{"formula": "Zn3SiS", "sg": "P3m1, no. 156", "xc": "MACE-MPA-0 (machine-learned potential)", "remark": "without LO-TO splitting", "top zone-centre optical mode [1/cm]": 259}
{"formula": "Cu3Cl2Br", "sg": "I4/mmm, no. 139", "xc": "PET-OMAD-S (machine-learned potential)", "cell volume per atom [Å3/atom]": 16.6}
{"formula": "Ga2Se2Te", "sg": "R3m, no. 160", "xc": "rev-vdW-DF2", "cell volume per atom [Å3/atom]": 23.8, "measured": "Ga2Se2Te (I41md): volume 28.26 Å³/atom (diffraction)"}
{"formula": "MgZnPI", "case": "2D sheet", "xc": "HSE06@PBE", "remark": "doubtful", "electron affinity [eV]": 1.91}
{"formula": "ordered GeZr0.5Ti0.5O3", "sg": "R3m, no. 160", "case": "-1.2% uniaxial strain along [0001]", "xc": "HSE06", "computed smallest direct gap [eV]": 3.794}
{"formula": "cubic hafnium oxide", "xc": "PBEsol", "heat of formation [eV per atom]": -3.68, "measured": "HfO2 (monoclinic, P21/c): formation enthalpy -1144.7 kJ/mol (298 K)"}
{"formula": "TaSi5C6", "sg": "P3m1, no. 156", "xc": "GFN1-xTB (tight binding)", "remark": "without LO-TO splitting", "top zone-centre optical mode [1/cm]": 816}
{"formula": "ordered W0.5Mo0.5OS", "sg": "P-6m2, no. 187", "case": "+2% biaxial strain in the (0001) plane", "xc": "PBE+D3(BJ)", "length of lattice vector a [Å]": 3.028, "D_calc [g/cm3]": 7.045, "mean nearest-neighbor separation [Å]": 2.247, "min. S–1NN distance [Å]": 2.386, "distance from sulfur to the furthest atom in its first coordination sphere [Å]": 2.386, "lattice strain Δd/d_0 of the (0001) planes [%]": -0.647}
{"formula": "BaSrIn2O5", "sg": "Cc, no. 9", "case": "+1.5% uniaxial strain along [100], other dimensions held", "xc": "PBE", "remark": "doubtful", "reciprocal of the direction-averaged inverse hole effective mass [m_0]": 0.771}
{"formula": "InGaAlP3", "sg": "P3m1, no. 156", "xc": "AM05", "reciprocal of the direction-averaged inverse hole effective mass [m_0]": 0.246}
{"formula": "L12 Ni3Ge", "sg": "Pm-3m", "xc": "PBEsol", "average v_F [10⁵ m/s]": 1.647}
{"formula": "Mg3GeO4", "sg": "Cm, no. 8", "xc": "vdW-DF-cx", "remark": "doubtful", "reciprocal of the direction-averaged inverse hole effective mass [m_0]": 1.927}
{"formula": "PbBi2Te4", "case": "2D sheet", "xc": "r2SCAN", "heat of formation [eV per atom]": -0.32}
{"formula": "Sc2LuAlO6", "sg": "P-6m2", "case": "at 1.5 GPa", "xc": "r2SCAN", "dilatation ΔV/V [%]": -0.822}
{"formula": "RbLi2CrO3", "sg": "Cmcm, no. 63", "xc": "PBE+U", "heat of formation [eV per atom]": -1.86}
{"formula": "Th2Cu", "sg": "I4/mcm, no. 140", "xc": "LDA", "remark": "doubtful", "electronic density of states near the Fermi level (within about 0.2 eV) [states/eV per atom]": 1.169}
{"formula": "WMo2VS8", "sg": "Imm2, no. 44", "xc": "r2SCAN+D3(BJ)", "electronic density of states near the Fermi level (within about 0.4 eV) [states/eV per atom]": 0.216}
{"formula": "chromium phosphide (CrP)", "sg": "P63/mmc, no. 194", "xc": "r2SCAN", "electronic density of states near the Fermi level (within about 0.2 eV) [states/eV per atom]": 0.545, "average v_F [10⁵ m/s]": 3.865}
{"formula": "Li4TeO5", "sg": "P-1, no. 2", "case": "-4.5% biaxial strain in the (010) plane", "xc": "PBE", "electron effective mass m* [m_0]": 0.70}
{"formula": "TiCrS2", "sg": "P-3m1, no. 164", "xc": "PBE", "average v_F [10⁵ m/s]": 2.891, "spin polarization near E_F [%]": -10.66, "largest on-site spin moment [Bohr magnetons]": 3.046}
{"formula": "ScBN2", "sg": "P-3m1, no. 164", "xc": "LDA", "heat of formation [eV per atom]": -0.70}
{"formula": "InAl3O6", "sg": "R-3", "xc": "HSE06@PBE", "computed smallest direct gap [eV]": 5.321}
{"formula": "ZnO", "sg": "F-43m", "case": "+3% biaxial strain in the (111) plane", "xc": "rigid-ion Morse (force field)", "remark": "without LO-TO splitting", "top zone-centre optical mode [1/cm]": 436, "measured": "ZnO (P63mc): highest zone-centre phonon 552 cm⁻¹ (the silent B1 mode, at 10 K, by inelastic neutron scattering, on a single crystal)"}
{"formula": "γ-In2S3", "sg": "P-3m1", "case": "-2% biaxial strain in the (0001) plane", "xc": "HSE06@PBE", "computed smallest direct gap [eV]": 1.831, "measured": "unstrained In2S3 (β, I41/amd): smallest direct gap 2.03 eV (300 K, optical)"}
{"formula": "NaP2SbSe6", "sg": "C2", "xc": "MACE-MPA-0+D3(BJ) (machine-learned potential)", "lowest ω_opt(Γ) (< 0 if imaginary) [1/cm]": 15.21}
{"formula": "tin disulfide (SnS2)", "case": "2D sheet", "xc": "PBEsol", "electron affinity [eV]": 5.32}
{"formula": "SnSSe", "case": "sheet, +1.6% biaxial strain in its plane", "xc": "PBE+rVV10L", "remark": "doubtful", "electron affinity [eV]": 5.51}
{"formula": "Mo3ReS5Se3", "sg": "P3m1", "case": "+3% uniaxial strain along [1-100], other dimensions held", "xc": "PBE+D3(BJ)", "mean nearest-neighbor separation [Å]": 2.442, "min. Mo–1NN distance [Å]": 2.411, "distance from molybdenum to the furthest atom in its first coordination sphere [Å]": 2.545}
{"formula": "ordered In0.5Ga0.5S0.5Se0.5", "case": "2D sheet, +0.5% biaxial strain in its plane", "xc": "PBE", "remark": "doubtful", "electron affinity [eV]": 4.76}
{"formula": "BaMnSb2", "sg": "I4/mmm, no. 139", "xc": "RPBE", "remark": "not the ground state", "total magnetic moment per atom [μB/atom]": 0.93}
{"formula": "In2GaYN4", "sg": "Pm, no. 6", "case": "at 1.5 GPa", "xc": "optB88-vdW", "reciprocal of the direction-averaged inverse hole effective mass [m_0]": 2.041}
{"formula": "Ta4Ag", "sg": "I4/mmm, no. 139", "xc": "SevenNet-l3i5 (machine-learned potential)", "remark": "doubtful: it relaxed to a cell whose proportions differ from the given one's by over 8%", "heat of formation [eV per atom]": 0.09}